Computed values

B₈As₃P₅ (Cm)
functional: WC
remark: doubtful: it includes the strain energy of another functional's geometry
formation energy referenced to the P63mc phases of BP and BAs: 9.425 meV per atom

La₄Ti₃O₁₂ (R-3), Sn atom occupying a Ti lattice site (site 2 of 2), 1-in-6 replacement
functional: DFT-PBEsol
theoretical largest gap near EF: 3.001 eV
theoretical energy separation between the highest filled and lowest empty states: 3.001 eV
measured: undoped La4Ti3O12 (R-3): band gap 3.95 eV (powder, diffuse reflectance onset)

In₃AlGa₂P₆ (Cm)
functional: DFT-r2SCAN
E_f: -0.5 eV per atom

KAuCl₂ (C2/m), (100) surface, 12.2-Å-thick slab
functional: WC
electron affinity (EA): 2.7 eV

Rb2MgCdF6 (Fm-3m), Zn substituting for Cd, 1 in 4
functional: DD-PBE0
theoretical largest gap near EF: 10.60 eV
theoretical energy separation between the highest filled and lowest empty states: 10.60 eV

PdAuIn₂ (P4/mmm), (110) surface, 9.4-Å-thick slab
functional: HSE12
remark: doubtful: it includes the strain energy of another functional's geometry
surface energy σ: 0.6 J/m²

SrAu₂AgZn₂ (P-3m1), (10-10) surface, 15.4-Å-thick slab
functional: HSE12s
theoretical band gap Eg: 0.0 eV

CaPtH₄ (Immm), (100) surface, 11.6-Å-thick slab
functional: r2SCAN+rVV10+SOC
electron affinity (EA): 3.7 eV

InAl₅As₆ (C2), (100) surface, 6.1-Å-thick slab
functional: HSEsol
E_vac − E_VBM: 5.9 eV

In₂AlP₃ (Cmc2₁), (110) surface, 11.9-Å-thick slab
functional: vdW-DF3-opt1
electron affinity (EA): 4.0 eV

ordered ZrS₁.₅Se₀.₅ (C2/m), free-standing 2D crystal, 1 layer thick
functional: r2SCAN+rVV10
theoretical smallest valence-to-conduction band gap at the same k-point: 1.250 eV

Pd₂Te₃ (R-3c)
functional: DFT-PBEsol
lattice constant a: 7.126 angstrom
c-axis length: 16.15 angstrom
ρ: 8.355 g cm⁻³
average nearest-neighbor distance: 2.694 angstrom
shortest interatomic distance d_min: 2.694 angstrom